Computed values

PET-OMat-S (machine-learned potential) run on TaSi2C3 in P3m1 finished: energy of formation = 0.44 eV/atom
r2SCAN+D4 run on Cd3Al2GaAs3Se3 in Cm (remark: doubtful: it includes the strain energy of another functional's geometry) finished: energy of formation = -0.62 eV/atom
PBEsol run on Cs2PdH2 in Pnnm, (001) surface, 10.8 Å film finished: electron affinity = 1.17 eV
r2SCAN run on ZrCuGeAs in P4/nmm, Si_{Ge} center, 12.5% Si finished: lattice constant a = 3.707 Å, lattice constant c = 9.656 Å, mean distance from the doped site to its 8 nearest neighbours = 2.720 Å, change in volume per atom = -0.383 %
SCAN run on SrMgBiI in R-3m, sheet, 1 layer (remark: doubtful: it includes the strain energy of another functional's geometry) finished: energy of formation = -1.20 eV/atom
r2SCAN run on Mg2HfPd9 in P4/mmm finished: density of states within about 0.4 eV of the Fermi level = 0.745 states/eV per atom
r2SCAN run on Sr2Au4ZnGe3 in P-4m2, neutral Ge vacancy (5-fold site), 30-atom cell, from the pure elements finished: defect formation energy = 1.01 eV
r2SCAN run on chalcopyrite CuGaS2, B substituting for Cu, 1 in 8 finished: lattice constant a = 5.369 Å, lattice constant c = 10.21 Å, mean distance from the doped site to its 4 nearest neighbours = 1.946 Å, change in volume per atom = -1.015 %
r2SCAN+SOC run on TaNbSn in I4mm, V_{Nb}^{0} center, 27-atom cell, from the pure elements finished: defect formation energy = 2.44 eV
LDA run on silicon carbide in Imm2 finished: density of states within about 0.4 eV of the Fermi level = 0.207 states/eV per atom
BEEF-vdW run on V2CuPtPd12 in I4/mmm (remark: doubtful: it includes the strain energy of another functional's geometry) finished: energy of formation = -0.13 eV/atom
PBEsol run on Ti3CoPd2 in P4/mmm finished: calculated band gap = 0.00 eV
HISS run on Cd2Si2As3P in C2 finished: calculated band gap = 2.01 eV
PBEsol run on RbInP in C2/m finished: lowest optical phonon at the zone centre (negative if imaginary) = 60.34 cm⁻¹
LDA+U run on Ti2GeO6 in P42/mnm, (001) surface, 13.2 Å film finished: ionization energy = 5.81 eV
LDA run on MgSn2O5 in Cmc2_1 finished: calculated widest gap near the Fermi level = 2.043 eV, calculated gap between filled and empty levels = 2.043 eV
r2SCAN+SOC run on MgAg2Zn in Fm-3m, Au_{Mg} center, 1 in 8 (remark: doubtful) finished: substitution energy = 0.60 eV
r2SCAN+D3(BJ) run on Bi6Te7S in Cm finished: energy of formation = -0.20 eV/atom
SCAN run on TiTaN in P3m1 finished: density of states within about 0.4 eV of the Fermi level = 0.293 states/eV per atom
r2SCAN+SOC run on Sc4HfAl2(0001) in R-3m, 21.8 Å film finished: work function = 2.89 eV
r2SCAN run on KAuGa2Te4 in I-4 finished: volume = 33.1 Å³/atom
MACE-MPA-0 (machine-learned potential) run on CoAu3Al6(11-20) in P3m1, 4.2 Å film finished: surface energy = 1.02 J/m2
r2SCAN run on LaBiO4(001) in C2/c, 6.2 Å film finished: electron affinity = 4.44 eV
PBEsol run on U2Co2Sn(100) in P4/mbm, 10.8 Å film finished: mean distance to the nearest neighbour = 2.546 Å, distance between the film's outermost nuclei = 9.226 Å, shortest distance between two atoms = 2.456 Å
PBEsol run on strontium nitride fluoride(001) in Fd-3m, 10.6 Å film finished: calculated band gap = 0.99 eV
r2SCAN+rVV10 run on NbOI3 in C2, Zr substituting for Nb, 1 in 6 finished: substitution energy = -1.29 eV
LDA run on Cu8Sn(110) in I4/mmm, 11.0 Å film (remark: doubtful: it includes the strain energy of another functional's geometry) finished: surface energy = 2.01 J/m2
rev-vdW-DF2 run on Mg2Ir5GaB2 in P4/mbm, In_{Ga} center, 1 in 4 (remark: doubtful: it includes the strain energy of another functional's geometry) finished: substitution energy = 1.44 eV
r2SCAN+SOC run on Ba2CaTaO6 in C2/m, V_{Ba}^{0} center, 30-atom cell, from the pure elements (remark: doubtful: it includes the strain energy of another functional's geometry) finished: defect formation energy = 9.83 eV
HSE06 run on Ca2AuGa in P4/mmm finished: density of states within about 0.4 eV of the Fermi level = 0.472 states/eV per atom
r2SCAN+D3(BJ) run on Cs2Li3Br5 in C2/m, S_{Br} center (4-fold site), 1 in 15 finished: net spin moment of the cell = 1 μB, largest spin moment on one atom = 0.412 μB
r2SCAN+rVV10 run on fergusonite lanthanum niobate finished: calculated widest gap near the Fermi level = 4.216 eV, calculated gap between filled and empty levels = 4.216 eV; vs measured: band gap = 4.35 eV (monoclinic fergusonite, powder, UV-vis diffuse reflectance)